Simulation summary

Q: What does DFT-r2SCAN give for Fe2TlTe3 [#63] (↑↓↑↓ spin order)?
A: The magnetization M is 0.00 μB/atom.

Q: What does SCAN+rVV10 give for HfTi2SnS8 [#156] (pressure: 2 GPa)?
A: The calculated bandgap is 0.55 eV.

Q: What does DFT-r2SCAN give for brannerite-type zinc metavanadate ((010) in-plane biaxial strain of +3%) (remark: doubtful)?
A: The harmonic average of the effective mass of holes over crystal directions is 1.500 mₑ and the average in-plane normal stress (+ tensile, − compressive) is 1.865 GPa.

Q: What does PET-OMAD-S (machine-learned potential) give for Y3Ni2Ag3 [#189] ((0001) in-plane biaxial strain of +2%)?
A: The elastic strain energy is 4.896 meV atom⁻¹ and the average in-plane normal stress (+ tensile, − compressive) is 2.003 GPa.

Q: What does DFT-PBEsol give for a two-dimensional crystal of GeBiSbTe4 (both in-plane lattice constants changed by +1.2%) (remark: doubtful)?
A: The IP is 5.23 eV.

Q: What does DFT (LDA) give for Sn3PbO8 [#6] ((001) in-plane biaxial strain of +1%)?
A: The threshold energy for strong absorption (10 per micrometer) is 2.232 eV, the R(589 nm) is 19.96 %, the 589 nm refractive index is 2.535, the 589 nm extinction coefficient is 0.415, the 193 nm refractive index is 2.188 and the 193 nm extinction coefficient is 0.543.

Task: estimate the GLLB-SC result for Pb2Sn2HgS5 [#8] ((001) in-plane biaxial strain of +1%).
Answer: calculated direct band gap 1.262 eV

Q: What does rev-vdW-DF2 give for HfZrSnS3Se3 [#8] (in the HfZrTiS3Se3 lattice)?
A: The threshold energy for strong absorption (10 per micrometer) is 1.264 eV, the R(589 nm) is 41.20 %, the 589 nm refractive index is 3.674, the 193 nm refractive index is 1.811 and the 193 nm extinction coefficient is 2.397.

Task: estimate the rVV10 result for laitakarite (Bi4Se3) [#166] ((10-10) in-plane biaxial strain of -2%).
Answer: calculated bandgap 0.00 eV

Task: estimate the rVV10 result for C12H12N2Se2 [#2].
Answer: formation energy from the elements -0.05 eV/atom

Task: estimate the N12 result for arsenopyrite-type rhodium diantimonide (uniaxial strain ∥ [100]: +2.4%).
Answer: cell volume per atom 21.4 Å³ per atom
When unstrained RhSb2 (P21/c) is measured, the volume is 21.58 Å³/atom (diffraction).

Task: estimate the DFT-r2SCAN result for Ba3As2Sb [P-62m] (-3.6% biaxial strain in the (10-10) plane, other dimensions held).
Answer: average in-plane normal stress (+ tensile, − compressive) -3.093 GPa

Task: estimate the DFT-PBEsol result for TiNiSi2 [#63].
Answer: cell volume per atom 13.4 Å³ per atom

Q: What does PBE0-1/3 give for cesium lead bromide [#167]?
A: The calculated direct band gap is 3.727 eV.

Task: estimate the DFT-PBEsol result for KCO2H [Cmcm] (-1% biaxial strain in the (100) plane).
Answer: cell volume per atom 13.5 Å³ per atom

Q: What does DFT-HSE06 give for Y3Rh2Pt [P4/mmm]?
A: The formation energy from the elements is -1.13 eV/atom.